Calculated properties

formula  symmetry  case  functional  remark  result  experiment
VS2  Pa-3  +2% biaxial strain in the (001) plane  PBEsol  -  density ρ 3.895 g/cm3; avg. NN distance rNN 2.384 Å; distance from sulfur to the closest atom in its first coordination shell 2.384 Å; distance from sulfur to the furthest atom in its first coordination sphere 2.691 Å; relative change in the (001) interplanar spacing -1.300 %  -
NiIn3  Pm-3m  -  PBEsol  -  density ρ 8.555 g/cm3; avg. NN distance rNN 3.025 Å; unit-cell parameter a 4.277 Å; minimum pair distance r_min around Ni sites 3.025 Å  -
Eu2HgBi  Fm-3m  -  PBE  -  density ρ 9.489 g/cm3; avg. NN distance rNN 3.436 Å; unit-cell parameter a 7.934 Å; average Bi-site bond length (8 nearest neighbors) 3.436 Å  -
VNiSi  F-43m  -  PBEsol  -  density ρ 5.744 g/cm3; avg. NN distance rNN 2.347 Å; unit-cell parameter a 5.420 Å; average V-site bond length (4 nearest neighbors) 2.347 Å  -
InBSb2  R3m  -  PBE  -  density ρ 5.736 g/cm3; avg. NN distance rNN 2.452 Å; unit-cell parameter a 4.149 Å; lattice constant c 21.51 Å; average B-site bond length (4 nearest neighbors) 2.437 Å  -
PdFe  R-3m  -  PBEsol  -  density ρ 10.17 g/cm3; avg. NN distance rNN 2.642 Å; unit-cell parameter a 2.670 Å; lattice constant c 12.87 Å; average Pd-site bond length (12 nearest neighbors) 2.656 Å  -
O3-NaCrO2  R-3m  -  r²SCAN  not the ground state  density ρ 4.359 g/cm3; avg. NN distance rNN 2.098 Å; unit-cell parameter a 2.989 Å; lattice constant c 15.80 Å; average Cr-site bond length (6 nearest neighbors) 2.014 Å  a = 2.96, c = 15.9 Å (CsCl2I type)
SnMgO2  P21/m  -  PBE+D3(BJ)  -  density ρ 4.606 g/cm3; avg. NN distance rNN 2.041 Å; unit-cell parameter a 4.934 Å; lattice parameter b 3.516 Å; lattice constant c 7.436 Å; β angle of the conventional unit cell 101.9 °  -
WPI  P-6m2  -  rev-vdW-DF2  -  density ρ 9.268 g/cm3; avg. NN distance rNN 2.631 Å; unit-cell parameter a 3.379 Å; lattice constant c 12.39 Å; average P-site bond length (3 nearest neighbors) 2.448 Å  -
VNbSe4  Pmma  -  PBE  -  density ρ 3.408 g/cm3; avg. NN distance rNN 2.416 Å; unit-cell parameter a 7.925 Å; lattice parameter b 5.064 Å; lattice constant c 11.16 Å; first-shell ⟨d⟩ at the Se site 2.480 Å  -
PbSi6C4Ge3  R3m  -  PBE  -  density ρ 5.023 g/cm3; avg. NN distance rNN 2.100 Å; unit-cell parameter a 3.207 Å; lattice constant c 71.44 Å; average Pb-site bond length (10 nearest neighbors) 3.244 Å  -
Zn2BiBr  R3m  -  PBE+D3(BJ)  -  density ρ 5.724 g/cm3; avg. NN distance rNN 2.677 Å; unit-cell parameter a 4.541 Å; lattice constant c 20.45 Å; average Bi-site bond length (4 nearest neighbors) 2.633 Å  -
HfNb2N3  P-3m1  -  PBEsol  -  density ρ 10.44 g/cm3; avg. NN distance rNN 2.205 Å; unit-cell parameter a 3.115 Å; lattice constant c 7.690 Å; average Hf-site bond length (6 nearest neighbors) 2.219 Å  -
InNbO4  Cmmm  -  PBEsol  -  density ρ 6.131 g/cm3; avg. NN distance rNN 1.998 Å; unit-cell parameter a 6.750 Å; lattice parameter b 6.970 Å; lattice constant c 3.128 Å; average In-site bond length (6 nearest neighbors) 2.151 Å  -
CuPS2  Pnma  -  PBE+D3(BJ)  -  density ρ 3.754 g/cm3; avg. NN distance rNN 2.177 Å; unit-cell parameter a 5.765 Å; lattice parameter b 3.459 Å; average P-site bond length (3 nearest neighbors) 2.242 Å  -
antifluorite Rb2Se  -  (110) in-plane biaxial strain of +2.4%  PBE  -  density ρ 3.015 g/cm3; avg. NN distance rNN 3.514 Å; distance from rubidium to the closest atom in its first coordination shell 3.514 Å; distance from rubidium to the furthest atom in its first coordination sphere 3.586 Å; relative change in the (110) interplanar spacing -1.956 %  unstrained Rb2Se (cubic, Fm-3m): density = 3.22 g/cm³ (298 K)
PbSnS2  R-3m  -  rev-vdW-DF2  -  density ρ 6.344 g/cm3; avg. NN distance rNN 2.929 Å; unit-cell parameter a 4.163 Å; lattice constant c 20.40 Å; minimum pair distance r_min around Pb sites 2.976 Å  PbSnS2 (teallite, Pnma): density = 6.36 g/cm³ (measured on mineral)
tetragonal WO3  P4/ncc  -  PBEsol  -  density ρ 7.113 g/cm3; unit-cell parameter a 5.241 Å  a = 5.288, c = 7.863 Å (diffraction); WO3 (P21/c): density = 7.16 g/cm³ (crystalline, approximate)
PbSnTe2  R-3m  -  PBEsol  -  density ρ 7.471 g/cm3; avg. NN distance rNN 3.168 Å; unit-cell parameter a 4.500 Å; lattice constant c 22.09 Å; average Te-site bond length (6 nearest neighbors) 3.185 Å  -
Ga7As2Sb5  R3m  -  PBE  -  density ρ 5.239 g/cm3; avg. NN distance rNN 2.602 Å; unit-cell parameter a 4.309 Å; lattice constant c 73.74 Å; average Ga-site bond length (4 nearest neighbors) 2.638 Å  -
KAuO  P63/mmc  -  PBEsol  -  density ρ 7.218 g/cm3; avg. NN distance rNN 2.544 Å; unit-cell parameter a 3.872 Å; lattice constant c 8.931 Å; average Au-site bond length (3 nearest neighbors) 2.236 Å  -
KLiO8I2  R-3m  -  PBEsol  -  density ρ 3.705 g/cm3; avg. NN distance rNN 1.904 Å; unit-cell parameter a 5.811 Å; lattice constant c 19.67 Å; average Li-site bond length (6 nearest neighbors) 2.353 Å  -
PtAg3  Pm-3m  (001) in-plane biaxial strain of +2.25%  PBEsol  -  density ρ 13.26 g/cm3; avg. NN distance rNN 2.818 Å; distance from silver to the closest atom in its first coordination shell 2.818 Å; distance from silver to the furthest atom in its first coordination sphere 2.898 Å; relative change in the (001) interplanar spacing -3.460 %  -
Ta2GeSi3  Amm2  -  PBEsol  -  density ρ 9.710 g/cm3; avg. NN distance rNN 2.686 Å; unit-cell parameter a 4.646 Å; lattice parameter b 4.646 Å; lattice constant c 8.220 Å; average Ta-site bond length (10 nearest neighbors) 2.706 Å  -